First-principles data

| formula | symmetry | case | method | result | measured |
|---|---|---|---|---|---|
| mercuric fluoride | #225 | - | PBEsol | compression modulus 102 GPa | bulk modulus 94.4 GPa (powder, high-pressure X-ray diffraction) |
| hcp Hf | P63/mmc | at 1 GPa | CHGNet 0.3.0 (machine-learned potential) | cell volume per atom 22.2 Å³ per atom | Hf (P63/mmc) at ambient pressure: volume 22.38 Å³/atom (diffraction) |
| rock-salt calcium sulfide | - | - | PBEsol on HSE06 bands+SOC | orientation-averaged electron mobility at 300 K 79.91 cm²/(V s); electron mobility along the stress direction at 300 K 79.91 cm²/(V s); average μ_e perpendicular to the stress direction at T = 300 K 79.91 cm²/(V s) | - |
| Cs4ClF3 | Pm-3m | - | LDA | cell volume per atom 29.4 Å³ per atom | - |
| dimanganese boride | #140 | fixed Ni₂B cell | LDA | N(E) within ~0.2 eV of E_F 0.894 states/eV per atom | - |
| CdHgZnTe₃ | #156 | - | HSE06@PBE | calculated E_gap 0.95 eV | - |
| Cd₂MgS₃ | #44 | - | PET-OMAD-S (machine-learned potential) | cell volume per atom 24.0 Å³ per atom | - |
| Ag₃Pd | #221 | - | PET-OMAD-S (machine-learned potential) | formation energy from the elements -0.04 eV/atom | - |